First-principles data

Q: What does HSE06 give for IrCo (Pm-3m) (remark: not the ground state)?
A: The volume is 13.3 Å³/atom.

Q: What does PET-OMat-S (machine-learned potential) give for SrIrNi (Imma)?
A: The volume is 18.2 Å³/atom.

Task: estimate the r2SCAN result for CdSc2Ni (P4/mmm).
Answer: volume 18.8 Å³/atom

Task: estimate the GFN1-xTB (tight binding) result for BiSe2 (C2/m) (-0.75% biaxial strain in the (001) plane).
Answer: volume 23.4 Å³/atom

Task: estimate the PBEsol result for Pt5Pd2Zn (I4/mmm) (+1.2% biaxial strain in the (100) plane).
Answer: volume 14.7 Å³/atom

Task: estimate the MS-PBEl result for PtAg3 (Pm-3m).
Answer: volume 16.4 Å³/atom

Q: What does EAM (force field) give for TiWCo9Cu (R3m) (-0.75% uniaxial strain along [1-100])?
A: The volume is 12.1 Å³/atom.

Q: What does PBEsol give for BaNa4Y4 (I4/mmm) (remark: doubtful)?
A: The volume is 34.3 Å³/atom.

Task: estimate the PBEsol result for CuInSn (P4mm).
Answer: volume 20.3 Å³/atom

Task: estimate the r2SCAN result for strontium metavanadate (P-31m).
Answer: volume 12.8 Å³/atom
In experiments on SrV2O6 (Pnma), the volume is 12.49 Å³/atom (diffraction).

Q: What does PBEsol give for gurimite (barium orthovanadate)?
A: The volume is 15.5 Å³/atom.
Experimentally, Ba3V2O8 (R-3m) has a volume of 15.70 Å³/atom (diffraction).

Q: What does PBEsol give for RaZn2P2 (P-3m1)?
A: The volume is 22.2 Å³/atom.